Computed values

DFT-PBEsol gives an yttrium-for-barium substitution in Ba₂V₂O₇ (barium divanadate) (C2/m) (25% Y substitution) a calculated maximum gap around the Fermi energy of 3.240 eV and a calculated occupied-unoccupied gap of 0.000 eV. As measured, undoped Ba2V2O7 (P-1) has a band gap of 3.09 eV (powder, UV-visible absorption edge).